1. Li2TlBiCl6 in R-3, Mg substituting for Li, 1 in 6: DD-RSH-CAM (remark: doubtful) calculated maximum gap around the Fermi energy 2.924 eV
2. benitoite-type BaSi4O9, point defect Ge_Si (6-fold site), substitution level 1/8: HSE06 calculated maximum gap around the Fermi energy 6.098 eV, calculated energy gap between occupied and unoccupied states 6.098 eV
3. Cs2SbSnH in No. 2, point defect Ti_Sb, substitution level 1/6: HSE06 calculated maximum gap around the Fermi energy 0.706 eV, calculated energy gap between occupied and unoccupied states 0.706 eV, net spin magnetic moment per cell 3 μB, largest local magnetic moment (spin contribution) 1.877 μB
4. GeNO2 in No. 6: HISS calculated maximum gap around the Fermi energy 6.061 eV, calculated energy gap between occupied and unoccupied states 6.061 eV
5. fergusonite YNbO4 in C2/c: DSH calculated maximum gap around the Fermi energy 6.430 eV, calculated energy gap between occupied and unoccupied states 6.430 eV [experiment: band gap 4.4 eV (transmittance)]
6. ilmenite-type ZnGeO3 in R-3, Pd substituting for Zn, 1 in 8: HSE06 calculated maximum gap around the Fermi energy 3.195 eV, calculated energy gap between occupied and unoccupied states 3.195 eV, net spin magnetic moment per cell 2 μB, largest local magnetic moment (spin contribution) 1.409 μB
7. FrLiPo in No. 129, point defect H_i^×, supercell of 24 atoms: RS-DDH calculated maximum gap around the Fermi energy 1.474 eV, calculated energy gap between occupied and unoccupied states 0.222 eV, net spin magnetic moment per cell 1 μB, largest local magnetic moment (spin contribution) 0.552 μB
8. In7PbO12 in P1, middle pair: HSE06 calculated maximum gap around the Fermi energy 1.269 eV, calculated energy gap between occupied and unoccupied states 1.269 eV
9. TiMnO4 in P2/c, neutral Mn vacancy, 24-atom cell: r2SCAN (remark: not the ground state) calculated maximum gap around the Fermi energy 0.408 eV, calculated energy gap between occupied and unoccupied states 0.092 eV
10. hexagonal lanthana in No. 164, point defect Ge_O (6-fold site), substitution level 1/18: HSE06 (remark: doubtful) calculated maximum gap around the Fermi energy 1.183 eV [experiment: undoped La2O3 (P-3m1): band gap 6.0 eV (indirect, approximate)]
11. ordered In0.125Ga0.875P in No. 119, point defect Ge_P (next to 4 Ga), substitution level 1/16: LDA calculated maximum gap around the Fermi energy 0.934 eV, calculated energy gap between occupied and unoccupied states 0.000 eV
12. ordered CdS0.25Te0.75 in No. 160: HSE06 calculated maximum gap around the Fermi energy 1.065 eV, calculated energy gap between occupied and unoccupied states 1.065 eV
13. Pb3SSe2 in P21/m, neutral Se vacancy (site 2 of 2), 24-atom cell: HSE06 calculated maximum gap around the Fermi energy 0.411 eV, calculated energy gap between occupied and unoccupied states 0.411 eV
14. InGa6P3As4 in No. 160, point defect Ge_Ga (site 1 of 6), substitution level 1/18: HSE06 (remark: doubtful) calculated maximum gap around the Fermi energy 0.613 eV, net spin magnetic moment per cell 0.500 μB, largest local magnetic moment (spin contribution) 0.057 μB
15. Cd2Zn5S5Se2 in No. 160: HISS calculated maximum gap around the Fermi energy 2.864 eV, calculated energy gap between occupied and unoccupied states 2.864 eV
16. ilmenite-type magnesium metasilicate: HISS calculated maximum gap around the Fermi energy 9.677 eV, calculated energy gap between occupied and unoccupied states 9.677 eV [experiment: MgSiO3 (enstatite, Pbca): band gap 8.8 eV (300 K, normal-incidence specular reflectance)]